We ran PBE on AgAuSn<sub>2</sub> (P-3m1) and found that its resistivity times mean free path, ρλ (in the basal plane) is 9.919 10⁻¹⁶ Ω m² and its resistivity times mean free path, ρλ (along c) is 14.63 10⁻¹⁶ Ω m². We ran PBEsol on Fe2CoPd (Pmmm) and found that its volume is 12.2 Å³ per atom. We ran PBE on galena (lead(II) sulfide) (Fm-3m) and found that its bulk modulus is 53 GPa. In experiments on PbS (Fm-3m), the bulk modulus is 58.6 GPa (galena, 298 K, adiabatic, from single-crystal constants). We ran SevenNet-0+D3(BJ) (machine-learned potential) on LiBiO3 (R-3c) and found that its volume is 12.3 Å³ per atom. We ran PBEsol on HfCuAl (F-43m) and found that its lowest optical phonon at the zone centre (negative if imaginary) is 215.1 cm⁻¹. We ran optB88-vdW on LaGaO3 (Pm-3m) and found that its bulk modulus is 180 GPa. Measurements on LaGaO3 (Pnma) find a bulk modulus of 172 GPa (isothermal equation of state from diffraction to 2.2 GPa). We ran PBE+U on Mg<sub>23</sub>Gd<sub>6</sub>C (Fm-3m) and found that its volume is 24.3 Å³ per atom. When Mg23Gd6C (Fm-3m) is measured, the volume is 24.47 Å³/atom (298 K, diffraction). When Si<sub>4</sub>Ge<sub>3</sub>C (P-43m) ([111] axis strained uniaxially by -1%) is calculated with PBEsol, the calculated band gap is 0.00 eV. When Mo3Al5 (P4/mmm) is calculated with PBEsol, the density of states within about 0.2 eV of the Fermi level is 0.694 states/eV per atom. When tetragonal BaNi2As2 (I4/mmm) (at 1.5 GPa) is calculated with PBE, the calculated band gap is 0.00 eV. As measured, BaNi2As2 (I4/mmm) at ambient pressure has a band gap of 0 eV (metallic, no gap). We ran TPSS on Mn<sub>5</sub>O<sub>8</sub> (C2/m) ([010] axis strained uniaxially by -3.6%) and found that its largest spin moment on one atom is 3.934 μB. Measurements on unstrained Mn5O8 (C2/m) find an ordered moment of 2.4 μB (for Mn, 9 K, neutron powder diffraction). When rutile-type iron(II) fluoride (keeping the MnF<sub>2</sub> lattice) is calculated with r²SCAN, the net magnetic moment is 0.00 μB per atom. In experiments on FeF2 (amorphous), the saturation moment per atom is 1.3 μB (film, approximate; saturated at high field, below 21 K, magnetization). When spinel cadmium gallate (Fd-3m) is calculated with LDA, the mean electron effective mass is 0.19 electron masses. We ran PBE on Rb3K3Au2O2 (P-4m2) (+1.2% uniaxial strain along [110]) and found that its volume is 33.0 Å³ per atom. When HfZr<sub>7</sub>N<sub>8</sub> (I4/mmm) ([100] axis strained uniaxially by +2%) is calculated with PBE, the lattice constant c is 18.30 Å, the density is 7.880 g/cm³, the mean distance to the nearest neighbour is 2.279 Å, the shortest distance from Zr to its first shell of neighbours is 2.281 Å, the longest distance from Zr to its first shell of neighbours is 2.339 Å and the mean transverse strain is -0.291 %. When titanium disulfide (I-42d) is calculated with HSE06, the calculated band gap is 2.22 eV. When TiS2 (P-3m1) is measured, the band gap is 0.2 eV (approximate, degenerate semiconductor).